r2SCAN meta-GGA gives Bi$_{Sn}$ (next to 3 S and 3 Se) in PbSn$_2$SSe$_2$ [No. 156] (12.5% Bi) (remark: doubtful: the cells may differ in a second way, such as a distortion that only some of them made, so their differences needn't come from the stated change) a lattice constant c of 10.39 Å and a change in volume per atom of 1.298 %. GGA-PBE predicts that F$_{O}$ (next to 2 Hf) in ordered Hf$_{0.5}$Zr$_{0.5}$O$_2$ [No. 115] (25% F) has a lattice constant c of 5.816 Å, a mean distance from the doped site to its 2 nearest neighbours of 2.217 Å and a change in volume per atom of 9.163 %. GGA-PBEsol gives Li$_{Zn}$ in Na$_2$Zn$_2$AsSb [No. 99] (25% Li) a lattice constant c of 7.364 Å, a mean distance from the doped site to its 4 nearest neighbours of 2.670 Å and a change in volume per atom of -0.996 %. PBE+D3(BJ) gives I$_{Te}$ in trigonal Te [No. 154] (under +1% of biaxial strain in the (0001) plane, 11.1% I) a lattice constant c of 5.875 Å, a mean distance from the doped site to its 2 nearest neighbours of 3.300 Å and a change in volume per atom of -0.434 %. Experimentally, SiO2 (P41212) has a = 4.957, c = 6.89 Å (10 K, diffraction). GGA-PBEsol predicts that low cristobalite (SiO$_2$) (remark: doubtful) has a lattice constant c of 6.976 Å. GGA-PBE gives Cl$_{O}$ (2-fold site) in tetragonal PbTiO$_3$ [No. 99] (1 in 18) a lattice constant c of 4.981 Å, a mean distance from the doped site to its 2 nearest neighbours of 2.451 Å and a change in volume per atom of 7.447 %. GGA-PBEsol predicts that Hg$_{Al}$ in ScZnAlO$_4$ [No. 160] (1 in 4) (remark: doubtful) has a lattice constant c of 25.33 Å. GGA-PBE predicts that Ga substituting for Hg in HgTe [P3221] (1 in 12) has a lattice constant c of 10.53 Å, a mean distance from the doped site to its 2 nearest neighbours of 2.676 Å and a change in volume per atom of -2.708 %. GGA-PBEsol gives K$_2$NaCl$_3$ [No. 164] (under +1.5% of biaxial strain in the (0001) plane ({111} on the underlying cubic axes)) (remark: doubtful) a lattice constant c of 10.29 Å. GGA-PBE gives Ba$_{Rb}$ in RbCl [No. 166] (under +1% of biaxial strain in the (111) plane, 12.5% Ba) (remark: doubtful) a lattice constant c of 6.900 Å, a mean distance from the doped site to its 8 nearest neighbours of 3.381 Å and a change in volume per atom of 1.108 %. GGA-PBE predicts that ZnCdGeSiO6 [R3] (remark: doubtful) has a lattice constant c of 14.76 Å and a mean distance from Zn to its 3 nearest neighbours of 1.987 Å. GGA-PBEsol gives Cd substituting for In (site 1 of 3) in Au2In3Sb [R3m] (1 in 12) (remark: doubtful) a lattice constant c of 23.05 Å. GGA-PBE predicts that Sb$_{S}$ in GeS [No. 160] (under -3% of biaxial strain in the (0001) plane, 25% Sb) (remark: doubtful) has a lattice constant c of 11.86 Å.